Computed values

According to PW91, the (001) surface of cassiterite (tin(IV) oxide) (thickness t = 4.8 Å) has an ionization potential of 6.28 eV. Experimentally, SnO2 (rutile, P42/mnm) has an ionisation energy of 8.5 eV.
According to GGA-PBEsol, the (0001) surface of phenacite-type trigermanium tetranitride (thickness t = 6.2 Å) has an ionization potential of 6.28 eV.
According to GGA-PBE, the (0001) surface of gallium monophosphide in R-3m (thickness t = 6.4 Å) has an ionization potential of 4.87 eV. As measured, GaP (F-43m) has an ionisation energy of 5.83 eV (photothreshold).
According to vdW-DF-cx, a 2D form of ScHO2 in Cmc2_1 (1 ML) has an ionization potential of 5.57 eV.
According to GGA-PBE, a sheet of BiSbSe2Te in R3m (3 layers) has an ionization potential of 5.22 eV.
At the DFT-LDA level, a 2D form of Sb2SeTe2 in R3m (1 ML) (remark: doubtful) shows an ionization potential of 5.68 eV.
At the GGA-PBEsol level, the (0001) surface of A-type lutetium sesquioxide in P-3m1 (thickness t = 17.2 Å) shows an ionization potential of 6.46 eV.
At the DFT-LDA level, the (11-20) surface of Pb2SnSSe2 in P3m1 (4.3 Å film) shows an ionization potential of 5.04 eV.